Calculated properties

According to PET-OMat-S (machine-learned potential), cubic Ni2CoFe (space group No. 216) (remark: without LO-TO splitting) has a highest Γ-point phonon frequency of 250 cm^-1.
At the PBEsol level, cubic Mn (manganese) (space group No. 225) shows a mass density of 8.811 g/cm³, a nearest-neighbor distance averaged over all atoms of 2.446 Å, a unit-cell edge length a of 3.460 Å and a ⟨dNN⟩ (Mn site, 12-fold coordination) of 2.446 Å. In experiments on Mn (cubic (complex), I-43m), the density is 7.44 g/cm³ (295 K).
At the SevenNet-0 (machine-learned potential) level, trigonal Sn2K2Si2O7 (space group No. 164) shows a K0 of 44 GPa.
At the PBEsol level, monoclinic SnGe5Te6 (space group No. 6) shows a cell volume per atom of 27.1 Å3/atom.
At the PBEsol level, orthorhombic Ti3Sr2BaO9 (space group No. 65) (remark: doubtful: it includes the strain energy of another functional's geometry) shows a ΔHf of -3.26 eV atom⁻¹.
According to PBE, trigonal Pb3Cd3Se2Te4 (space group No. 156) (on the lattice of Cd3Hg3Se2Te4) has a nearest-neighbor distance averaged over all atoms of 2.825 Å and a ⟨dNN⟩ (Pb site, 4-fold coordination) of 3.006 Å.
At the HSE06 level, cubic GeHfO3 (space group No. 221) (on the lattice of GeTiO3) shows a theoretical direct band gap of 2.859 eV.
At the r2SCAN level, anatase-type SnO2 (space group I41/amd) (-1.5% biaxial strain in the (100) plane) shows a theoretical direct band gap of 2.852 eV. Experiment gives SnO2 (P42/mnm) a band gap of 3.7 eV (n-type).
According to GFN1-xTB (tight binding), trigonal SiC (silicon carbide) (space group No. 156) (-1.5% biaxial strain in the (0001) plane) has a cell volume per atom of 11.0 Å3/atom. In experiments on unstrained SiC (R3m), the volume is 10.36 Å³/atom (diffraction).
According to r2SCAN, a 2D slab of Zr2N2ClBr (remark: doubtful) has an electron affinity (EA) of 4.54 eV.
At the PBE level, IrAl3 (space group C2/m) shows a mass density of 7.653 g/cm³, a nearest-neighbor distance averaged over all atoms of 2.622 Å, a unit-cell edge length a of 8.881 Å, a lattice parameter b of 2.932 Å, a unit-cell parameter c of 4.601 Å and a conventional unit-cell parameter β of 98.39 °.
At the PBE level, orthorhombic Sn8AuCu (space group No. 21) shows a cell volume per atom of 25.5 Å3/atom.
At the PET-OMAD-S (machine-learned potential) level, rhombohedral VTi2Hf2N5 (space group No. 166) (-4.5% uniaxial strain along [11-20], other dimensions held) shows an elastic strain energy of 31.32 meV/atom and a uniaxial stress (tension positive) of -23.55 GPa.
At the r²SCAN+rVV10 level, rhombohedral InBAsSb (space group No. 160) shows a cell volume per atom of 21.5 Å3/atom.
According to PBEsol, tetragonal Lu2MgO4 (space group No. 139) (remark: doubtful: it includes the strain energy of another functional's geometry) has a ΔHf of -3.14 eV atom⁻¹.
According to PET-OMat-S (machine-learned potential), monoclinic Al3Ga2Sb2As3 (space group No. 8) has a frequency of the lowest Γ-point optical mode (negative values denote imaginary frequencies) of 52.14 cm^-1.
According to PBE, tetragonal PbZrBa2O6 (space group No. 123) (remark: doubtful) has a direction-averaged hole mass mh (harmonic mean) of 1.463 m₀.
At the PET-OMat-S (machine-learned potential) level, tetragonal TaTiBa2O6 (space group No. 123) shows a cell volume per atom of 13.7 Å3/atom.
At the PBEsol level, orthorhombic Hf2Sr2SiCl5 (space group No. 71) (remark: doubtful) shows a DOS near EF (about ±0.2 eV) of 0.234 states/eV per atom.
At the PBE level, orthorhombic AlGa3P2As2 (space group No. 42) shows a mass density of 4.185 g/cm³, a nearest-neighbor distance averaged over all atoms of 2.417 Å, a unit-cell edge length a of 7.950 Å, a lattice parameter b of 7.951 Å and a unit-cell parameter c of 22.50 Å.
At the PBE level, triclinic PbGeSi2N4O2 (space group No. 1) shows a theoretical band gap Eg of 1.57 eV.
According to PBE, KPb2 (space group Fd-3m) has a G_VRH of 6.65 GPa, a polycrystalline Young's modulus (Hill) of 18.17 GPa, a single-crystal elastic constant C11 of 29.14 GPa, a single-crystal elastic constant C12 of 19.22 GPa, a single-crystal elastic constant C44 of 8.10 GPa and a Poisson's ratio (Hill) of 0.365.
At the PBE level, YSc2GaN4 (space group P4/mmm) (-0.75% biaxial strain in the (001) plane) shows a theoretical band gap Eg of 0.27 eV.
According to r2SCAN, monoclinic AlGaIn4N6 (space group No. 8) (-2.4% uniaxial strain along [100]) has a unit-cell edge length a of 5.766 Å, a lattice parameter b of 10.35 Å, a unit-cell parameter c of 5.512 Å, a mass density of 6.462 g/cm³, a nearest-neighbor distance averaged over all atoms of 1.990 Å and a shortest bond length from Ga to its first coordination sphere of 1.943 Å.